CrTi2O5 (C2/c): theory against experiment

### Volume
| source | value | notes |
|---|---|---|
| hybrid DFT (HSE06) | 10.42 Å³/atom | calculated |
| DFT (r2SCAN) | 10.37 Å³/atom | calculated |
| expt. | 10.37 Å³/atom | diffraction |